Crystal  Space group  Case  Functional  Volume per atom [Å³/atom]  measured
hexagonal AgMgN  P63/mmc  -  DFT-PBE  14.7  -
rhombohedral SnSi7  R3m  -  DFT (r2SCAN)  21.8  -
orthorhombic InScAlAs3  Imm2  -  PET-OMAD-S (machine-learned potential)  26.2  -
TiSnS2Se2  C2/m  -  PBE+D3(BJ)  22.2  -
tetragonal V4Zn5  I4/mmm  -  PET-MAD-S 1.6 (machine-learned potential)  13.6  volume 14.22 Å³/atom (diffraction)
monoclinic B2NP  Cm  -  MACE-MPA-0 (machine-learned potential)  9.9  -
orthorhombic In2GaP3  Imm2  -  PET-MAD-S 1.6 (machine-learned potential)  23.8  -
In3I2Br  P-6m2  -  DFT-PBE  41.5  -
monoclinic Mn3Co2Ni7  P2/m  -  DFT-PBEsol  10.6  -
CdZnSe2  R3m  +3% biaxial strain in the (0001) plane  PBEsol+D3  25.9  -
wurtzite aluminum arsenide  -  -  SevenNet-l3i5+D3(BJ) (machine-learned potential)  22.8  AlAs (F-43m): volume 22.67 Å³/atom (diffraction)
cubic FeCo3  Pm-3m  -  WC  10.7  -